{"formula": "delafossite AgCrO2", "sg": "R-3m", "xc": "r2SCAN+U+rVV10", "calculated smallest direct band-gap energy Eg,dir [eV]": 2.06, "observed": "smallest direct gap = 2.9 eV (powder, diffuse reflectance)"}
{"formula": "Li1 N1 Zn1", "sg": "P6_3/mmc", "xc": "r2SCAN", "calculated smallest direct band-gap energy Eg,dir [eV]": 0.86, "observed": "Li1 N1 Zn1 (F-43m): band gap = 1.98 eV (photoacoustic spectroscopy)"}
{"formula": "K2 Si1 Te3", "sg": "Cmc2_1", "xc": "HSE06", "calculated smallest direct band-gap energy Eg,dir [eV]": 2.41}
{"formula": "NiWO4", "sg": "P2/c", "xc": "r2SCAN+U", "calculated smallest direct band-gap energy Eg,dir [eV]": 3.18, "observed": "NiWO4 (P2/c): smallest direct gap = 3.0 eV (nanostructure, UV-Vis-NIR absorbance)"}
{"formula": "Ag2 O6 Ru1 Ta1", "sg": "R-3", "xc": "HSE06", "calculated smallest direct band-gap energy Eg,dir [eV]": 1.24, "calculated density [g cm⁻³]": 8.48}
{"formula": "Al3 B1 O6", "sg": "Pmn2_1", "xc": "HSE06", "calculated smallest direct band-gap energy Eg,dir [eV]": 7.79, "calculated density [g cm⁻³]": 3.73, "energy above the convex hull of competing phases [meV atom⁻¹]": 75}
{"formula": "Ag1 In1 Te4 Zn2", "sg": "I-4", "xc": "HSE06", "calculated smallest direct band-gap energy Eg,dir [eV]": 1.34}
{"formula": "Al1 As2 Li1 Zn1", "sg": "Fdd2", "xc": "r2SCANh", "calculated smallest direct band-gap energy Eg,dir [eV]": 1.95, "calculated density [g cm⁻³]": 4.27, "energy above the convex hull of competing phases [meV atom⁻¹]": 43}